First-principles data

BaSiP2O8 (C2/m, monoclinic), at a pressure of 1.5 GPa | r2SCAN+D4 | minimum optical phonon frequency ω_min at the Γ point (imaginary modes negative): 92.81 cm⁻¹ | ⟨ε_∞⟩: 2.760 | zero-frequency electronic refractive index (directional average): 1.661
PdAl2 (Fm-3m, cubic), biaxially strained by +3.6% in the (001) plane | HSE06 hybrid DFT | computed E_gap: 0.00 eV
NbRuCuAl (F-43m, cubic) | r2SCAN meta-GGA | theoretical density: 8.193 g/cm^3 | mean nearest-neighbour distance: 2.656 angstrom | lattice constant a: 6.133 angstrom | ⟨d⟩ from the Cu site to its 12 NNs: 2.792 angstrom
Cs2SnF3Br (I4mm, tetragonal) | DFT-LDA | E_f: -2.45 eV per atom
Sr3CdC4N8 (R-3m, rhombohedral) | TASK (remark: doubtful) | m_h* (harmonic average over directions): 1.417 m_0
Ag3Tl3Te4Se2 (C2/m, monoclinic) | DFT-LDA (remark: doubtful: it includes the strain energy of another functional's geometry) | E_f: -0.07 eV per atom
orthorhombic MgSiN2 (Pna21, orthorhombic), biaxially strained by +2.25% in the (100) plane | r2SCAN+D4 | static dielectric constant κ: 8.7 [experimental value: unstrained MgSiN2 (Pna21): static permittivity 9.5 (powder)]
CdCN2 (R-3m, rhombohedral), biaxially strained by +3% in the (11-20) plane | PBEsol+D3(BJ) | computed E_gap: 1.96 eV
chalcopyrite CuBS2 | RS-DDH | computed E_gap: 2.70 eV [experimental value: optical gap 3.61 eV (at an unstated temperature, by diffuse reflectance, on a powder)]
Sr2CuIn3 (Cm, monoclinic) | r2SCAN+SOC | density of states N(E) averaged over approximately E_F ± 0.2 eV: 0.520 states/eV per atom
In2Al5As7 (R3m, rhombohedral) | r2SCAN meta-GGA (remark: without LO-TO splitting) | highest phonon wavenumber at q = 0 (without LO–TO splitting): 387 cm⁻¹
Na2LiP (P63/mmc, hexagonal) | GGA-PBEsol | m_h* (harmonic average over directions): 0.489 m_0 | G_Hill: 22.78 GPa | Hill-averaged Young's modulus: 54.65 GPa | c11: 67.24 GPa | c12: 16.91 GPa